DFT results

- alpha-AgSbS₂ (C2/c), +2.4% biaxial strain in the (100) plane: PET-OMat-S (machine-learned potential) strain energy per atom 2.244 meV/atom, mean in-plane stress σ∥ (positive = tensile) 0.565 GPa
- AlAgRu₃W₃ (Pmm2): r²SCAN cell volume per atom 15 Å3/atom
- GeC (P6̄m2): r²SCAN ΔEf 1.6 eV/atom
- Pb₂CaTe₃ (Immm): r²SCAN cell volume per atom 34 Å3/atom
- InCoRe (I4mm): HSE06 (remark: doubtful: it includes the strain energy of another functional's geometry) ΔEf 0.4 eV/atom
- Sn₂Co₃S₂ (R3̄m), -0.5% biaxial strain in the (10-10) plane: PET-OMat-S (machine-learned potential) strain energy per atom 0.477 meV/atom, mean in-plane stress σ∥ (positive = tensile) -0.982 GPa
- Ca2SnTe3 (P-3m1): GW (G0W0 from r2SCAN) theoretical minimum direct band gap 2.025 eV
- Co₂Zr₂HfSc₂ (P1), -1% uniaxial strain along [100]: PBEsol density of electronic states g(E) within roughly 0.4 eV on either side of the Fermi level 1.129 states/eV per atom, strain energy per atom 0.554 meV/atom, applied uniaxial stress (σ > 0 for tension) -0.972 GPa
- Pb₂Sr₃Ba₃SbGe₃ (C2): optB86b-vdW (remark: doubtful: it includes the strain energy of another functional's geometry) ΔEf -0.7 eV/atom
- Pt₅Co₆Ti (Cmmm): PBEsol+DMFT largest long-lived d-shell local moment in the paramagnetic state 1.079 μB, largest equal-time local magnetic moment of any d shell 1.718 μB, quasiparticle mass renormalisation 2.505
- Ni₂VTe₆ (C2/m): PBEsol+DMFT largest long-lived d-shell local moment in the paramagnetic state 2.045 μB, largest equal-time local magnetic moment of any d shell 2.552 μB
- Al₂B₂P₃Sb (P3m1): PET-OMAD-S (machine-learned potential) cell volume per atom 17 Å3/atom
- Pt6InGe (Fmmm): PBEsol ΔEf -0.2 eV/atom
- In₂CoSc₃ (P4/mmm), at 15 GPa: TASK total magnetic moment per atom 0.0 μ_B/atom
- Sr3PbO4 (Pm-3m): PBEsol cell volume per atom 17 Å3/atom
- LiFeBr2I2 (C2): r2SCAN+rVV10 (remark: doubtful) average electron effective mass 6.95 m_0
- C₂₀H₁₆Br₄FeS₈Se₈ (P1̄), -2.4% biaxial strain in the (010) plane: r²SCAN total magnetic moment per atom 0.1 μ_B/atom
- Si₂Te₅ (C2/m): PET-MAD-S 1.6 (machine-learned potential) K0 18 GPa
- CoPtPd2Si5 (P3m1): r2SCAN+rVV10 cell volume per atom 15 Å3/atom
- AlB2-type CrB₂: WC density of electronic states g(E) within roughly 0.2 eV on either side of the Fermi level 0.806 states/eV per atom, average Fermi velocity 2.783 10⁵ m/s, spin polarisation in the vicinity of the Fermi level 52.69 %, maximum atom-resolved spin moment 1.110 μB; vs observed: ordered moment 0.5 μB (hexagonal C32 (AlB2-type), single crystal, for Cr, neutron scattering)
- C₁₄H₁₆N₂S₆ (P1̄), at 4 GPa: HISS theoretical minimum direct band gap 1.977 eV
- Ag2Al2SeS3 (C2/m), on the lattice of In2Al2SeS3: HSE06 theoretical minimum direct band gap 3.170 eV
- Hf₂AlRbO₆ (P4/mmm): MACE-MPA-0 (machine-learned potential) cell volume per atom 15 Å3/atom
- ScGa2AlN4 (Pm), at 4 GPa: r2SCAN+rVV10 (remark: doubtful) direction-averaged hole mass mh (harmonic mean) 0.662 m_0